Formula & Space group & Case & Method & Result & measured \\
\hline
cubic HgTe (mercury telluride) & F-43m & - & PBEsol & volume 34.5 Å^3/atom & volume = 33.70 Å³/atom (diffraction) \\
MnFe5Pt2 & I4/mmm & on the lattice of MnFe5Co2 & PBEsol & electronic DOS in a window of about ±0.2 eV centered on the Fermi energy 1.390 states/eV per atom; spin polarization near the Fermi level -15.64 %; maximum site-projected spin moment 2.296 μ_B; MAE per atom (> 0 for easy axis) -0.043 meV atom⁻¹; volumetric magnetocrystalline anisotropy Kmc (positive for easy axis, negative for easy plane) -0.637 MJ/m³; local orbital moment on the most magnetic species 0.052 μ_B & - \\
hexagonal RbHfBr3 & P63/mmc & - & PBEsol & ΔHf -1.40 eV atom⁻¹ & - \\
Sc4NbGa3 & I4/mmm & - & SG4 & electronic DOS in a window of about ±0.2 eV centered on the Fermi energy 1.066 states/eV per atom & - \\